Within r2SCAN+D3(BJ), C2H8N4O3 [P21/c] (at 2 GPa) (remark: doubtful) is found to have a mean electron effective mass of 2.17 m_e.
Lu2MnIr4As3 [P-4m2] was studied in r2SCAN (remark: not the ground state), where its density of states within about 0.2 eV of the Fermi level equals 0.420 states/eV per atom, its spin polarisation near the Fermi level equals -24.54 % and its largest spin moment on one atom equals 3.590 μB.
Within r2SCAN, hcp Hf [P63/mmc] is found to have a lattice constant a of 3.195 Å, a lattice constant c of 5.031 Å, a density of 13.33 g/cm³ and a mean distance to the nearest neighbour of 3.119 Å. When Hf (P63/mmc) is measured, a = 3.206, c = 5.087 Å (α, hcp, 298 K) and the density is 13.3 g/cm³ (hcp (A3 type), 293 K, X-ray density).
Within r2SCAN, Hf2V7C6 [P1] (using the Hf2Nb7C6 cell parameters) is found to have a density of states within about 0.4 eV of the Fermi level of 0.644 states/eV per atom.
D03 Mn3Ga (under 6 GPa) was studied in r2SCAN, where its net magnetic moment equals 0.00 μB/atom. In the lab, Mn3Ga (cubic D0_3, Fm-3m) shows a saturation moment per atom of 0.133 μB (film, 300 K, on V-buffered MgO, possible atomic disorder).
Ni5Cu2Au2 [Immm] was studied in BEEF-vdW, where its calculated band gap equals 0.00 eV.
Within PBEsol, W2Te [C2/m] is found to have a volume of 19.2 Å³/atom.
Within CHGNet 0.3.0 (machine-learned potential), CuAu-ordered In0.5Ga0.5P [P-4m2] (ε_biax = +2.4% in the (001) plane) is found to have a volume of 23.2 Å³/atom.
wurtzite InAs [P63mc] (uniaxially strained by +3% along [0001]) was studied in optB88-vdW, where its energy relative to the unstrained cell equals 6.878 meV/atom and its uniaxial stress, positive in tension equals 2.509 GPa.
Within PBEsol, ordered In0.5Al0.5Te [Pnma] is found to have a formation energy of -0.27 eV/atom.
Ca3YNP2 [Immm] was studied in AM05, where its calculated band gap equals 0.49 eV.
Within HSE06+D3, C14H4S12 [P-1] (uniaxially strained by +1% along [010]) is found to have a volume of 16.3 Å³/atom. In experiments on unstrained C14H4S12 (P-1), the volume is 15.67 Å³/atom (292 K, diffraction).
Within HSE06, Fe2Sn [P63/mmc] is found to have a net magnetic moment of 1.77 μB/atom.
Within PET-OMat-S (machine-learned potential), MnFePtNi5 [Amm2] (uniaxially strained by +2% along [100]) is found to have a volume of 11.9 Å³/atom.
Within rev-vdW-DF2, C3H3N7S3 [P-1] is found to have a formation energy of 0.23 eV/atom.
Within PET-OMat-S (machine-learned potential), NaBaCoH6 [F-43m] (+1.12% shear, axes [110] and [001]) is found to have an energy relative to the unstrained cell of 0.031 meV/atom and a shear stress of 0.101 GPa.
CdSrSc4O8 [P-31m] was studied in r2SCAN, where its mean electron effective mass equals 0.55 m_e.
Co7Sn [Fm-3m] was studied in PET-OMat-S (machine-learned potential), where its lowest optical phonon at the zone centre (negative if imaginary) equals 64.98 cm⁻¹.
Cd4STe3 [P-43m] was studied in PBEsol, where its calculated smallest direct gap equals 0.490 eV.
Within HSE06, Si4CSn2Ge [P1] (Cm order with 33% unlike pairs) is found to have a density of states within about 0.4 eV of the Fermi level of 0.180 states/eV per atom.
Within r2SCAN, SrTiV2O8 [P-3m1] (+3.6% (11-20) biaxial strain, out-of-plane dimension fixed) is found to have an energy relative to the unstrained cell of 18.36 meV/atom and a mean in-plane stress, positive in tension of 5.461 GPa.
Within GW (G₀W₀@r2SCAN), C4H12CuN2O4 [P21/c] (under 0.5 GPa) is found to have a calculated band gap of 5.01 eV.
Within MS-PBEl, Ba3Cr2O8 [R-3m] (ε_biax = +2.25% in the (10-10) plane) (remark: doubtful: the cells may differ in a second way, such as a distortion that only some of them made, so their differences needn't come from the stated change) is found to have a largest spin moment on one atom of 0.896 μB.
Within HISS+SOC, Mg2AgF5 [Cmcm] (ε_biax = -2% in the (001) plane) is found to have a calculated band gap of 5.28 eV.